How well do first-principles methods describe Mg3Rh (P63cm)?

Volume: expt.: 18.62 Å³/atom (diffraction) | calculated: r2SCAN 18.44 Å³/atom